First-principles data

Within PET-OMat-S (machine-learned potential), an iron atom occupying a copper lattice site (FeCu) in CuTi2S4 (space group I41/amd) (1 in every 4 substituted) is found to have a substitutional energy of 0.61 eV. Within LDA, VO2 (space group I41/amd) is found to have a density of states N(E) averaged over approximately E_F ± 0.4 eV of 0.689 states/eV per atom, a spin polarization ratio near the Fermi energy of 69.45 % and a maximum local spin moment of 0.931 Bohr magnetons. Within GGA-PBEsol, neutral antisite nitrogen on the boron sublattice (NB) in BC2N (space group Pmm2) (32-atom supercell, elemental reference states) is found to have a defect formation enthalpy ΔH_f of 5.99 eV. A 2D sheet of ordered GeS0.5Se0.5 (space group P21/m) (1L nanosheet) was studied in HSE06@PBE, where its calculated lowest direct bandgap equals 1.810 eV. As measured, bulk GeS0.5Se0.5 (alloy, Pnma) has a smallest direct gap of 1.38 eV (polarised absorption and photoreflectance). Sn5SiGe6 (space group P31m) was studied in PET-OMAD-S (machine-learned potential), where its volume equals 27.1 Å³/atom. Within GGA-PBE, the neutral sulfur vacancy (Vac_S) (site 3 of 4) in VW2NbS8 (space group Pmm2) (calculated in a cell of 24 atoms) (remark: doubtful) is found to have a total spin moment m_s of the cell of 2.5 Bohr magnetons. Within LDA, a (101) slab of Ni2B (space group I4/mcm) (8.1 Å slab) is found to have a density of states N(E) averaged over approximately E_F ± 0.2 eV of 0.634 states/eV per atom. Within r²SCAN, Mo3CrN4 (space group P-6m2) (remark: doubtful) is found to have a density of states N(E) averaged over approximately E_F ± 0.4 eV of 0.529 states/eV per atom. Within r2SCAN+D3(BJ), a sheet of Ti4N4Cl3Br (space group Fmm2) (1 layer) is found to have an average nearest-neighbor distance of 2.156 Å, a thickness excluding van der Waals radii of 5.375 Å, a unit cell dimension a of 6.551 Å and a cell parameter along the b axis of 7.829 Å. Sb2S3 (space group C2/m) was studied in HSE06@PBE, where its calculated energy gap equals 1.40 eV. Experimentally, Sb2S3 (Pnma) has a band gap of 1.62 eV. The (001) surface of HfTa2C3 (space group Immm) (4.8 Å film) was studied in r²SCAN, where its density of states N(E) averaged over approximately E_F ± 0.2 eV equals 0.572 states/eV per atom. ordered TiSi0.5Ge1.5 (space group C2) was studied in GGA-PBE, where its unit cell dimension a equals 5.009 Å, its cell parameter along the b axis equals 8.561 Å, its lattice parameter c equals 5.045 Å, its density equals 6.043 g/cm³, its average nearest-neighbor distance equals 2.617 Å and its conventional unit cell angle β equals 119.8 °. Within GGA-PBE, neutral antisite sulfur on the tin sublattice (SSn) in SnS2 (space group Fd-3m) (calculated in a cell of 48 atoms) is found to have an average outward displacement of the defect's nearest neighbors of -0.119 Å and a maximum atomic displacement in the host lattice of 0.134 Å. A sheet of HfTe3 (space group P21/m) (3 layers) was studied in PBE+D3(BJ) (remark: doubtful), where its cleavage energy equals 0.80 J m-2. A 2D sheet of 2H-VS2 (2L) was studied in PBE+D3(BJ), where its magnetic moment per atom equals 0.29 μ_B/atom. ordered BeBr1.5Cl0.5 (space group Cm) was studied in PBE+D3(BJ), where its average high-frequency dielectric constant equals 2.986 and its n_∞ (orientational average) equals 1.728.